According to HSE06, La2ZnRuO6 (R-3) has a calculated minimum direct energy gap of 2.08 eV.
According to HSE06, triclinic Sr2V2O7 has a calculated minimum direct energy gap of 5.10 eV and a calculated electronic band gap Eg with SOC included of 5.06 eV. As measured, Sr2V2O7 (P-1) has a band gap of 2.97 eV (powder, UV-visible absorption edge).
According to r2SCAN+rVV10, Ca4AsTe2Cl (P2/m) has a calculated minimum direct energy gap of 1.26 eV and a calculated electronic band gap Eg with SOC included of 1.12 eV.
According to HSE06, monoclinic Sr(N3)F (P21/m, monoclinic) has a calculated minimum direct energy gap of 5.98 eV and a calculated electronic band gap Eg with SOC included of 5.70 eV.